Benchmark for Ba2MnTe3 (Pnma)

Volume: calculated: r2SCANh 37.3 Å³/atom; r2SCAN+rVV10 36.32 Å³/atom; SCAN 36.88 Å³/atom; r2SCAN meta-GGA 37.17 Å³/atom | expt.: 36.36 Å³/atom (diffraction)